First-principles data

Formula  Symmetry  Case  experiment  Functional  Remark  Computed electronic band gap [eV]
PtPdSe4  P21/c  +3% biaxial strain in the (001) plane  -  HSE06 hybrid DFT  -  0.47
Ba2ScBiO6  R-3  -  -  HSE06 hybrid DFT  doubtful  3.66
HfSn$_{4}$S$_{6}$Se$_{4}$  P3m1, #156  (0001) biaxial strain, ε = -0.75%  -  HSE06+D3(BJ)  -  0.90
SnSi$_{4}$ (tin silicide)  C2/m, #12  -  -  DFT (PBEsol)  doubtful: the gap is so narrow that the bands may be crossed or inverted  0.07
rhombohedral InGaAl3P5  #160  -  -  DFT (PBEsol)  -  1.04
2H-BaNiO3  P63/mmc  +0.75% biaxial strain in the (10-10) plane  -  DFT (PBEsol)  -  1.03
Sr$_{2}$Bi$_{2}$O$_{2}$S$_{3}$  C2/m, #12  -  -  r2SCAN meta-GGA  -  1.79
Zr-Mo-Au compound Zr$_{2}$MoAu  Fm$\bar{3}$m, #225  (001) biaxial strain, ε = +2%  -  r²SCAN+D3(BJ)-ATM+SOC  -  0.00
PbCl2-type CaCl$_{2}$  -  -  CaCl2 (Pnnm): band gap = 10.5 eV (single crystal, XPS and quantum yield)  HSE06 hybrid DFT  -  6.67
Sr-Zn compound Sr$_{4}$Zn  I4/mmm, #139  -  -  AM05  -  0.00
Sc-Zr-Au compound ScZrAu$_{6}$  P4/mmm, #123  in the ScZrRh$_{6}$ lattice  -  HSE12  -  0.00
NbTi$_{3}$N$_{4}$ (niobium titanium nitride)  Pmmm, #47  in the HfTi$_{3}$N$_{4}$ lattice  -  HISS  -  0.00
KAsF6  R-3  +3% uniaxial strain along [0001]  -  r2SCAN meta-GGA  -  6.53
Zr-Ti-Pd compound ZrTiPd  P4/nmm, #129  (001) biaxial strain, ε = -0.8%  -  optPBE-vdW  -  0.00
wurtzite BP  -  -  BP (F-43m): band gap = 2.0 eV (300 K)  DD-RSH-CAM  doubtful: the step to a band edge, which was taken from another method's bands, may not hold here  1.80
GaAl$_{3}$N$_{4}$ (gallium aluminum nitride)  C2/m, #12  at 8 gigapascals  Al0.75Ga0.25N (alloy, wurtzite, P63mc): band gap = 5.25 eV (film, 300 K, deep-UV photoluminescence)  DD-RSH-CAM  -  5.67
Co$_{2}$NiGe$_{2}$ (cobalt nickel germanide)  R3m, #160  +0.8% uniaxial strain parallel to [11$\bar{2}$0]  -  DFT (PBEsol)  -  0.00
Ni$_{6}$SnAs (nickel tin arsenide)  P4/mmm, #123  -  -  HSE12s  -  0.00
Rh-Cu compound RhCu$_{3}$  Pmmm, #47  -  -  PBEsol+SOC  -  0.00
CuSiAsTe  R3m, #160  -  -  MN12-SX  -  0.00
OsP$_{4}$ (osmium phosphide)  C222$_{1}$, #20  in the FeP$_{4}$ lattice  unstrained OsP4 (r, CdP4 type, P21/c): band gap = 0.4 eV (powder, 300 to 500 K, thermal gap, twice the resistivity activation energy, resistivity vs temperature)  HSE06 hybrid DFT  -  1.22
Ta-Cu compound Ta$_{3}$Cu$_{2}$  I4/mmm, #139  -  -  vdW-DF2  -  0.00
In$_{2}$GaAl$_{3}$P$_{6}$ (indium gallium aluminum phosphide)  C222, #21  -  -  GW (G0W0@r²SCAN)  -  2.25
YInO$_{3}$ (yttrium indium oxide)  Cm, #8  -  YInO3 (P63cm): band gap = 3.8 eV (powder, diffuse reflectance edge)  r2SCAN meta-GGA  -  2.85